[r²SCAN+U] MnO(OH) (P21): E_f = -1.67 eV per atom [measured: MnO(OH) (monoclinic, P21/c): formation enthalpy -577 kJ/mol, or -1.5 eV/atom (298 K)]
[r²SCAN+rVV10] PbSb2O6-type CaSb2O6 (P-31m): mean atomic volume = 13.2 Å³ per atom [measured: volume 13.27 Å³/atom (294 K, diffraction)]
[PBE+U] H₂Mn₅O₁₀ (Cm): E_f = -1.68 eV per atom
[r2SCAN] EuF₆Si (R3̄): calculated minimum direct band gap = 1.59 eV
[r2SCAN] Hf₅TaOs₃Cu intermetallic (P4/nmm): E_f = -0.40 eV per atom
[r²SCAN+rVV10] FeCoPt₂ intermetallic (I4̄m2): mean atomic volume = 13.5 Å³ per atom
[r2SCAN] cadmium iron sulfide CdFe₂S₄ (I4̄): largest atomic magnetic moment = 3.41 μB, magnetic polarization J = 0.00 T, energy gain of the FM state over the most stable alternative spin configuration = -511 meV per magnetic atom
[r2SCAN] scandium rhodium silicide ScRh₂Si₂ (I4/mmm): shear elastic modulus = 88 GPa, Young modulus = 226 GPa
[r²SCAN+rVV10] vanadium iron beryllium phosphide V₂FeBeP₂ (Pccm): largest atomic magnetic moment = 0.79 μB, magnetic polarization J = 0.00 T, magnitude of the spin polarization at the Fermi level = 0.0 %, energy gain of the FM state over the most stable alternative spin configuration = 0.0 meV per magnetic atom
[HSE06] AuClO (R3̄): calculated bandgap energy = 2.43 eV
[r²SCAN+U] CCs₃NiO₅ (P1̄): crystallographic density D_x = 4.23 g/cm3, energy above the convex hull of competing phases = 18 meV per atom
[r2SCAN] AsNiSb (Pmn2₁): mean atomic volume = 18.6 Å³ per atom